DFT results

At the HSE level, 4H-SnS2 (space group P63mc) shows a theoretical E$_g$ (direct) of 2.241 eV. In experiments on SnS2 (CdI2 type (C6), P-3m1), the smallest direct gap is 2.88 eV (direct transition, optical absorption).

At the r²SCAN+rVV10 level, CuAu-ordered GaInSb$_2$ (space group P$\bar{4}$m2) (at 1.5 GPa) shows a lowest zone-centre optic mode frequency (negative when imaginary) of 40.61 cm⁻¹.

According to GGA-PBEsol, SiGe (space group Imm2) (-2.25% biaxial strain in the (100) plane) (remark: without LO-TO splitting) has a maximum zone-center phonon frequency (no LO-TO splitting) of 507 cm⁻¹. Experiment gives Si0.5Ge0.5 (diamond-type random alloy, Fd-3m) a highest zone-centre phonon of 490 cm⁻¹ (film, 300 K, Raman scattering).

According to r²SCAN, Cu$_2$GaAlO$_4$ (space group P$\bar{3}$m1) (-1% biaxial strain in the (0001) plane) (remark: doubtful) has a hole conductivity effective mass (directional harmonic mean) of 2.120 m_e.

At the PBEsol+SOC level, NbW$_2$ (space group P$\bar{3}$m1) shows a near-Fermi-level density of states (DOS, window half-width ≈ 0.2 eV) of 0.795 states/eV per atom and a Fermi-surface average of v$_F$ of 5.387 10⁵ m/s.

According to PBE+D3(BJ), trigonal Nb3ReS4Se4 (space group No. 156) (+2% (0001) biaxial strain) has a ΔE vs. the undeformed cell of 9.351 meV per atom and a mean in-plane stress (negative in compression) of 4.017 GPa.

At the GGA-PBEsol level, BiLaO6Sc2 (space group R32, No. 155) shows an average electron effective mass of 0.48 m_e.

At the GGA-PBEsol level, K$_2$CuBiI$_6$ (space group Fm$\bar{3}$m) shows a formation energy per atom of -0.90 eV atom⁻¹.

According to GGA-PBEsol, CaLa$_2$S$_4$ (space group I$\bar{4}$2d) (-2% biaxial strain in the (001) plane) has a lattice parameter a of 8.376 Å, a c of 8.713 Å, a mass per unit volume of 4.848 g/cc, an average nearest-neighbor distance ⟨d$_{NN}$⟩ of 2.811 Å, a minimum first-shell distance around La of 2.842 Å and a maximum first-shell bond length around lanthanum of 3.016 Å. When unstrained CaLa2S4 (I-43d) is measured, the density is 4.524 g/cm³.

According to GGA-PBE, ZrMnP (space group Pnma) has a net magnetic moment μ of 0.65 μB/atom. As measured, it has a saturation moment per atom of 0.6333 μB (orthorhombic TiNiSi-type, single crystal, 50 K, magnetometry).

According to r²SCAN, Ag$_3$CuAl$_8$ (space group C222) (+1.6% biaxial strain in the (001) plane) (remark: doubtful) has a ΔE vs. the undeformed cell of 3.905 meV per atom.

According to r²SCAN, WTiSi2 (space group P-6m2) (remark: without LO-TO splitting) has a maximum zone-center phonon frequency (no LO-TO splitting) of 425 cm⁻¹.

According to HSE06@PBE, KLaO$_2$ (space group R$\bar{3}$m) (+3.6% biaxial strain in the (10-10) plane) has a theoretical band-gap energy of 5.29 eV.

At the HSE level, Pb2SeTe (space group R-3m) shows a theoretical band-gap energy of 0.90 eV. Experimentally, PbSe0.5Te0.5 (alloy, Fm-3m) has a band gap of 0.3 eV (300 K, optical gap).

At the GGA-PBEsol level, CoF2 (space group P42/mnm) (-4.5% biaxial strain in the (001) plane) shows a volume per atom of 10.9 Å³/atom. When unstrained CoF2 (P42/mnm) is measured, the volume is 11.69 Å³/atom (diffraction).

At the MACE-MPA-0 (machine-learned potential) level, SrCaAl2O6 (space group P4/mmm) (+1.5% uniaxial strain along [001]) shows a ΔE vs. the undeformed cell of 1.214 meV per atom and a uniaxial stress (tension positive) of 2.247 GPa.